Computed values

- MoAlN2 (space group P3m1, No. 156): PET-OMat-S (machine-learned potential) (remark: without LO-TO splitting) top zone-centre optical mode 868 cm-1
- hcp Mg (space group P63/mmc), +4.5% biaxial strain in the (10-10) plane, other dimensions held: EAM (force field) (remark: without LO-TO splitting) top zone-centre optical mode 202 cm-1; vs observed: unstrained Mg (hcp, P63/mmc): highest zone-centre phonon 7.23 THz (290 K, Γ3+ mode, from force-constant fit to measured phonon data)
- antifluorite magnesium germanide: PET-OMAD-S (machine-learned potential) (remark: without LO-TO splitting) top zone-centre optical mode 249 cm-1
- Ba2NCl (space group R-3m, No. 166): DFT (PBEsol) (remark: without LO-TO splitting) top zone-centre optical mode 360 cm-1
- LiYTe2 (space group R-3m, No. 166): DFT-LDA (remark: without LO-TO splitting) top zone-centre optical mode 230 cm-1
- VSe (space group P63/mmc), on the lattice of NiSe: SevenNet-l3i5 (machine-learned potential) (remark: without LO-TO splitting) top zone-centre optical mode 204 cm-1
- α′-Ag3In, at 2.5 GPa: DFT (PBEsol) (remark: without LO-TO splitting) top zone-centre optical mode 167 cm-1
- Al2BAs3 (space group I-4m2): DFT (PBEsol) (remark: without LO-TO splitting) top zone-centre optical mode 581 cm-1
- B1 scandium arsenide: DFT (PBEsol) (remark: without LO-TO splitting) top zone-centre optical mode 249 cm-1
- Cd2HgS3 (space group P3m1, No. 156): DFT (PBEsol) (remark: without LO-TO splitting) top zone-centre optical mode 291 cm-1
- PdTe2 (palladium ditelluride) (space group P-3m1, No. 164), at 2 GPa: PET-OMAD-S (machine-learned potential) (remark: without LO-TO splitting) top zone-centre optical mode 186 cm-1
- MgGeN2 (space group P3m1): DFT (PBEsol) (remark: without LO-TO splitting) top zone-centre optical mode 822 cm-1
- Pb2MgS2Se (space group P-3m1, No. 164): PET-OMAD-S (machine-learned potential) (remark: without LO-TO splitting) top zone-centre optical mode 242 cm-1
- InAl2N2Sb (space group I-4m2, No. 119): DFT (PBEsol) (remark: without LO-TO splitting) top zone-centre optical mode 647 cm-1
- rock-salt lanthanum phosphide: r2SCAN meta-GGA (remark: without LO-TO splitting) top zone-centre optical mode 158 cm-1
- Li2AgPb (space group F-43m): PET-OMAD-S (machine-learned potential) (remark: without LO-TO splitting) top zone-centre optical mode 302 cm-1
- TiWN2 (space group P-6m2), on the lattice of HfWN2: DFT (PBEsol) (remark: without LO-TO splitting) top zone-centre optical mode 542 cm-1
- 2H-silicon carbide (space group P63mc, No. 186), -2.25% biaxial (10-10) strain at constant perpendicular cell length: EDIP (force field) (remark: without LO-TO splitting) top zone-centre optical mode 1117 cm-1; vs observed: unstrained SiC (3-layer polytype, F-43m): highest zone-centre phonon 795 cm⁻¹ (Raman)
- TaMo2 (space group P-3m1): r2SCAN meta-GGA (remark: without LO-TO splitting) top zone-centre optical mode 231 cm-1
- Ta2RuCu (space group I4/mmm, No. 139): PET-OMAD-S (machine-learned potential) (remark: without LO-TO splitting) top zone-centre optical mode 226 cm-1
- NaCdSi (space group P4/nmm, No. 129): r2SCAN meta-GGA (remark: without LO-TO splitting) top zone-centre optical mode 251 cm-1
- RuCoAl2 (space group P4/mmm): PET-OMAD-S (machine-learned potential) (remark: without LO-TO splitting) top zone-centre optical mode 388 cm-1
- Si2N2O (disilicon dinitride oxide) (space group Cmc21, No. 36): DFT (PBEsol) (remark: without LO-TO splitting) top zone-centre optical mode 1059 cm-1
- TaB2 (tantalum diboride) (space group P6/mmm, No. 191), at the lattice parameters of HfB2: PET-OMAD-S (machine-learned potential) (remark: without LO-TO splitting) top zone-centre optical mode 724 cm-1
- antifluorite lithium sulfide, sheared by +3% between the [110] and [001] axes: DFT (PBE) (remark: without LO-TO splitting) top zone-centre optical mode 378 cm-1; vs observed: unstrained Li2S (Fm-3m): highest zone-centre phonon 373 cm⁻¹ (powder, Raman spectroscopy)
- Ti (titanium) (space group P6/mmm, No. 191): DFT (PBEsol) (remark: without LO-TO splitting) top zone-centre optical mode 224 cm-1
- HfTaCN (space group P4/mmm, No. 123): MACE-MPA-0 (machine-learned potential) (remark: without LO-TO splitting) top zone-centre optical mode 528 cm-1
- AlBAs2 (space group P-4m2, No. 115), at 2 GPa: DFT (PBEsol) (remark: without LO-TO splitting) top zone-centre optical mode 617 cm-1
- Rb2PtC2 (space group P-3m1, No. 164): DFT (PBE) (remark: without LO-TO splitting) top zone-centre optical mode 1784 cm-1; vs observed: highest zone-centre phonon 1833 cm⁻¹ (powder, Raman)
- berndtite (tin disulfide) (space group P-3m1, No. 164), (0001) plane strained biaxially by +0.5%: DFT-LDA (remark: without LO-TO splitting) top zone-centre optical mode 333 cm-1; vs observed: unstrained SnS2 (P-3m1): highest zone-centre phonon 339 cm⁻¹ (single crystal, room-temperature far-infrared reflectivity)
- YTaO4 (yttrium tantalate) (space group I41/amd, No. 141): DFT (PBEsol) (remark: without LO-TO splitting) top zone-centre optical mode 920 cm-1; vs observed: YTaO4 (C2/c): highest zone-centre phonon 825 cm⁻¹ (powder, Raman at room temperature)
- w-BN (space group P63mc), +2% biaxial strain in the (10-10) plane, other dimensions held: PET-OMat-S (machine-learned potential) (remark: without LO-TO splitting) top zone-centre optical mode 1082 cm-1; vs observed: unstrained BN (hexagonal, AA' stacking, P63/mmc): highest zone-centre phonon 1366 cm⁻¹ (Raman spectroscopy)